r²SCAN predicts that a neutral Ge vacancy (9-fold site) in hexagonal BaPd$_{6}$Ge$_{4}$ (P$\bar{6}$m2, no. 187) (supercell of 33 atoms) has an average DOS within approximately ±0.4 eV of the Fermi level of 0.398 states/eV per atom.
HISS predicts that the (110) surface of Nb3IrPt2 (P4/mmm) (4.0 Å film) has a work function of 4.3 eV.
HISS gives substitutional I on the Te site (site 1 of 4) in trigonal HfZrTa$_{2}$Te$_{8}$ (P$\bar{3}$m1, no. 164) (1 out of 24) an average DOS within approximately ±0.4 eV of the Fermi level of 0.362 states/eV per atom.
When undoped MgGeO3 (Pbca) is measured, the optical gap is 5.68 eV (polycrystal, 295 K, diffuse reflectance). HSE06 predicts that substitutional P on the Ge site in magnesium metagermanate ilmenite (1 out of 14) has a calculated largest energy gap near the Fermi level of 5.720 eV and a calculated HOMO-LUMO energy gap ΔE$_{HL}$ of 0.000 eV.
GGA-PBEsol predicts that neutral F at an interstitial site in triclinic Ge$_{8}$S$_{3}$SeTe$_{4}$ (P1, no. 1) (supercell of 32 atoms) has a largest displacement of a host atom of 0.444 Å.
vdW-DF gives rhombohedral Bi$_{2}$PbSnO$_{6}$ (R3, no. 146) a mean atomic volume of 17 Å3/atom.
HISS gives the (11-20) surface of ScZrPSe (R3m) (7.3 Å film) a calculated band gap E$_{g}$ of 0.0 eV.
r2SCAN+D3(BJ) gives the (001) surface of LiInSi2O6 (C2/c) (5.1 Å film) an E$_{surf}$ of 1.6 J m⁻².
HSE06 gives a neutral Ba vacancy in BaAg3Te3 (R-3) (28-atom cell) an average DOS within approximately ±0.4 eV of the Fermi level of 0.645 states/eV per atom.
GGA-PBEsol gives substitutional Nb on the Ti site in orthorhombic Zr$_{2}$TiSiO$_{8}$ (Cmm2, no. 35) (1 out of 4) a total magnetization of the cell of 1 μB and a maximum local spin moment of 0.355 μB.
SG4 predicts that monoclinic Sr$_{5}$Zn$_{2}$ (C2/c, no. 15) (remark: doubtful: it includes the strain energy of another functional's geometry) has an E$_{f}$ of 0.0 eV atom⁻¹.
HSE06 predicts that substitutional In on the Sn site in zeta-Cu$_{10}$Sn$_{3}$ (P6$_{3}$/m, no. 176) (1 out of 6) (remark: doubtful) has an average DOS within approximately ±0.4 eV of the Fermi level of 0.173 states/eV per atom.
OFR2 gives substitutional Mg on the Zn site (site 2 of 2) in hexagonal Sr$_{4}$Pd$_{5}$Zn$_{3}$ (P$\bar{6}$m2, no. 187) (1 out of 9) (remark: doubtful: it includes the strain energy of another functional's geometry) a substitution energy E$_{sub}$ of 0.3 eV.
r2SCAN+rVV10 gives the (100) surface of ZrTiGeSi3 (C2) (4.3 Å film) (remark: doubtful) an average DOS within approximately ±0.2 eV of the Fermi level of 0.404 states/eV per atom.
BEEF-vdW predicts that the L10 VRh(110) surface (film thickness 21.0 Å) (remark: doubtful: it includes the strain energy of another functional's geometry) has an E$_{surf}$ of 2.5 J m⁻².
PBEsol+DMFT gives Mn substituting for Ti in TiNb3S6 (P6322) (1 in 4) a largest persistent d-electron local moment in the paramagnet of 4.138 μB and a maximum short-time (τ = 0) d-shell moment of 4.218 μB.
r²SCAN predicts that the (11-20) surface of MgCuAs (P3m1) (6.2 Å film) has an ionization energy of 4.8 eV.
GGA-PBEsol predicts that N substituting for O (site 2 of 2) in WV2O6 (P42/mnm) (8.33% N) has an average DOS within approximately ±0.4 eV of the Fermi level of 0.517 states/eV per atom, a spin polarisation near the Fermi level of 57.29 %, a total magnetization of the cell of 6.818 μB and a maximum local spin moment of 1.260 μB.
LDA gives substitutional Co on the Ni site in tetragonal U$_{2}$Ni$_{2}$Sn (P4/mbm, no. 127) (x_Co = 25%) an average DOS within approximately ±0.4 eV of the Fermi level of 2.035 states/eV per atom, a spin polarisation near the Fermi level of 12.77 %, a total magnetization of the cell of 1.676 μB and a maximum local spin moment of 0.430 μB.
optB86b-vdW predicts that a neutral Al-on-Ni antisite defect in cubic MgRuNiAl (F$\bar{4}$3m, no. 216) (relative to the pure elements, supercell of 32 atoms) (remark: doubtful: it includes the strain energy of another functional's geometry) has an energy of formation of 0.3 eV.
GGA-PBEsol gives the (11-20) surface of RbNbCl6 (R-3m) (19.2 Å film) (remark: doubtful: this method may have relaxed the cell to another structure than the given one) an electron affinity (EA) of 5.2 eV.
HSE12 gives the cubic NbW$_{2}$Mo(110) surface (F$\bar{4}$3m, no. 216) (film thickness 4.5 Å) (remark: doubtful: it includes the strain energy of another functional's geometry) an E$_{surf}$ of 3.3 J m⁻².
r²SCAN predicts that a neutral Y-on-In antisite (next to 6 Rh) in Y2Rh3PdIn2 (P3m1) (32-atom cell) has an average DOS within approximately ±0.4 eV of the Fermi level of 0.577 states/eV per atom.
GGA-PBEsol predicts that the (110) surface of TiPd2Zn3 (P4mm) (9.0 Å film) has a spin polarisation near the Fermi level of 4.90 % and a maximum local spin moment of 0.238 μB.
HSE06 gives the monoclinic YNiZn$_{3}$(010) surface (P2$_{1}$/m, no. 11) (film thickness 6.0 Å) a calculated band gap E$_{g}$ of 0.0 eV.
r²SCAN gives orthorhombic Al$_{3}$In$_{3}$P$_{2}$As$_{3}$Sb (Pmm2, no. 25) an electron effective mass m* of 0.11 m_0.
r²SCAN gives a neutral In-on-Au antisite (site 1 of 3) in Ca2Au4InAl3 (P-4m2) (30-atom cell, from the pure elements) an energy of formation of 0.9 eV.
HSE06+D3 predicts that a sheet of MgB2F8 (C2/m) (1 layer) (remark: doubtful) has a cleavage energy of 0.2 J m⁻².
HSE06 predicts that substitutional Te on the S site (site 1 of 6) in monoclinic NaNbS$_{6}$ (Cc, no. 9) (1 out of 24) has a calculated largest energy gap near the Fermi level of 2.426 eV and a calculated HOMO-LUMO energy gap ΔE$_{HL}$ of 2.426 eV.
r²SCAN predicts that the trigonal ordered AlAs$_{0.5}$Sb$_{0.5}$(11$\bar{2}$0) surface (P3m1, no. 156) (film thickness 8.3 Å) has a calculated minimum direct band gap of 1.623 eV.
HSE06 predicts that substitutional Sc on the Ca site in cubic BaSrCaFeO$_{6}$ (F$\bar{4}$3m, no. 216) (1 out of 4) has an average DOS within approximately ±0.4 eV of the Fermi level of 0.141 states/eV per atom, a spin polarisation near the Fermi level of -97.91 %, a total magnetization of the cell of 15 μB and a maximum local spin moment of 2.666 μB.
HSE06 gives rhombohedral BaMgAuAg (R3m, no. 160) (remark: doubtful: it includes the strain energy of another functional's geometry) an E$_{f}$ of -0.5 eV atom⁻¹.